1. SbB7N8 (space group Amm2): rev-vdW-DF2 average volume per atom 10.2 Å³/atom
2. AlSb (space group Pa-3): LDA average volume per atom 25.9 Å³/atom [experiment: AlSb (F-43m): volume 28.86 Å³/atom (diffraction)]